First-principles data

Formula  Symmetry  System  Theory  Remark  Atomic volume [Å³ per atom]  experiment
H6MnO3F3  R3m  -  PBEsol  doubtful  9.9  H6MnO3F3 (P21/c): volume 9.83 Å³/atom (293 K, diffraction)
GeSe2 (germanium(IV) selenide)  I-42d  +0.8% biaxial strain in the (001) plane  r2SCAN  -  28.4  -
gamma-elemental nitrogen  -  -  rev-vdW-DF2  doubtful: two programs disagree under rev-vdW-DF2  21.0  -
PbHg2Se2Te  P3m1  -  SCAN+rVV10  -  26.2  -
Hf3SnSi  Cmmm  -  PET-OMat-S (machine-learned potential)  -  20.2  -
Mn2Co3Ni5  P4/mmm  -  MACE-MPA-0 (machine-learned potential)  -  11.3  -
Cd2ZnS2Se  P3m1  -  PET-MAD-S 1.6 (machine-learned potential)  -  24.4  -
TaSi6CGe6  Cm  -  GFN1-xTB (tight binding)  -  20.6  -